Calculated properties

Formula; Symmetry; Case; expt.; Theory; Result
LaPdAu2; Cmcm; -; -; r²SCAN; "electrons per atom (filled shells, Au 5d) 9.6; band centre from the Fermi level (filled shells, Au 5d) -4.51 eV"
Au4In3Sn; I4/mmm; -; -; r²SCAN; mean interband ε2 from 800 to 2500 nm 34
LaFeCuAl5; Imm2; -; -; r²SCAN; "nearest neighbours (Fe–Al) 2.33 Å; nearest neighbours (Cu–Al) 2.37 Å; nearest neighbours (La–Cu) 3.20 Å"
RaHBr; P4/nmm; -; -; r2SCAN+rVV10 shifted to the HSE06 gap; "onset of direct absorption at 1 per μm 4.95 eV; theoretical onset above band gap 0.60 eV; onset of direct absorption at 10 per μm 5.74 eV; direct absorption at 589 nm 0.00 per μm; efficiency of an ideal solar cell 0.5 μm thick by direct absorption 0.0 %"
Sc7Pt2S2; Imm2; -; -; r²SCAN; "nearest neighbours (Sc–Pt) 2.64 Å; nearest neighbours (Sc–S) 2.67 Å"
Pd5Au2In; I4/mmm; -; -; r²SCAN; "reflectance (450 nm) 56 %; reflectance (550 nm) 61 %; reflectance (633 nm) 63 %; reflectance (650 nm) 64 %"
AgPuTiS4; Imma; -; -; r²SCAN; "mean Bader charge (Ag) 0.50 e; mean Bader charge (Pu) 1.86 e; mean Bader charge (Ti) 1.84 e; mean Bader charge (S) -1.05 e"
Ca3Mg7Pt4; C2/m; -; -; r²SCAN; bulk modulus 64 GPa
RbCeHgTe3; Cmcm; -; -; r2SCAN+rVV10 shifted to the HSE06 gap; "refractive index at 589 nm (along a) 2.83; refractive index at 589 nm (along b) 2.68; refractive index at 589 nm (along c) 2.89"
Sr3InO; C2/m; -; -; r2SCAN+rVV10; "reflectance (450 nm) 30 %; reflectance (550 nm) 45 %; reflectance (633 nm) 44 %; reflectance (650 nm) 47 %"
Rb2SrBr4; Pbam; -; -; r2SCAN with spin–orbit coupling; "valence spin splitting 0.00 meV; valence spin splitting coefficient α 0.00 eV Å; conduction spin splitting 0.00 meV; conduction spin splitting coefficient α 0.00 eV Å"
C12H8O2; P21/c; -; -; r2SCAN+rVV10; "elastic constant (C44) 9.5 GPa; elastic constant (C55) 7.5 GPa; elastic constant (C66) 5.5 GPa; elastic constant (C15) 0.6 GPa; elastic constant (C25) 1.5 GPa; elastic constant (C35) 8.3 GPa"
C15H13IN2OS; P-1; -; -; r2SCAN+rVV10; "electrons per atom (filled shells, C 2p) 2.7; band centre from the valence band top (filled shells, C 2p) -5.12 eV; electrons per atom (filled shells, H 1s) 0.7; band centre from the valence band top (filled shells, H 1s) -6.09 eV; electrons per atom (filled shells, O 2p) 4.6; band centre from the valence band top (filled shells, O 2p) -4.08 eV"
C15H12N2O4S; P-1; -; -; r2SCAN+rVV10; "electrons per atom (filled shells, C 2p) 2.5; band centre from the valence band top (filled shells, C 2p) -6.22 eV; electrons per atom (filled shells, H 1s) 0.6; band centre from the valence band top (filled shells, H 1s) -6.75 eV; electrons per atom (filled shells, O 2p) 4.1; band centre from the valence band top (filled shells, O 2p) -5.69 eV"
CoTiWO6; P-31c; -; -; r2SCAN+U; mean electron effective mass 3.70 m_e
Li2(OH)I; Pnma; -; -; r²SCAN; "field gradient Vzz (Li) 0.21 ×10²¹ V/m²; field gradient's asymmetry (Li) 0.89; quadrupole coupling size (Li) 0.202 MHz; highest NQR line (Li) 0.114 MHz; field gradient Vzz (O) 12.5 ×10²¹ V/m²; field gradient's asymmetry (O) 0.06"
InCr5Se8; Cm; -; -; r²SCAN; "effective density of valence states at 300 K 7e+19 per cm³; distance to the next valence band of its spin 0.08 eV; distance to the valence top of the other spin 0.28 eV"
Co5CrO12; P-1; -; -; r2SCAN+U+rVV10; bulk modulus 79 GPa
Yb2InGe2; P4/mbm; -; volume = 22.30 Å³/atom (120 K, diffraction); r²SCAN; volume 22.6 Å³/atom
Ca3W3N5; P-1; -; -; r²SCAN; "mean Bader basin volume (Ca) 13.0 Å³; mean Bader basin volume (W) 15.9 Å³; mean Bader basin volume (N) 15.5 Å³"
CaAg4Sn12; Im-3; recoil-free γ-ray resonance absorption by tin-119; -; r²SCAN; "isomer shift against CaSnO3 or SnO2 (Sn) 2.35 mm/s; quadrupole splitting (Sn) 0.53 mm/s; field gradient Vzz (Sn) -5.93 ×10²¹ V/m²; field gradient's asymmetry (Sn) 0.69"
LaFeWO6; Pc; -; -; r2SCAN+U; "largest spin moment within a sphere 4.00 μB; best other order less best altermagnet -19 meV per magnetic atom"
NdSmO2(O2); Cm; -; -; r2SCAN shifted to the HSE06 gap; "refractive index at 589 nm (at 42° from c) 1.94; refractive index at 589 nm (along b) 1.95; refractive index at 589 nm (at 35° from a) 2.06"
Y7Rh6Sn23; P-3m1; 119Sn Mössbauer spectrum; -; r²SCAN; mean isomer shift against CaSnO3 or SnO2 2.11 mm/s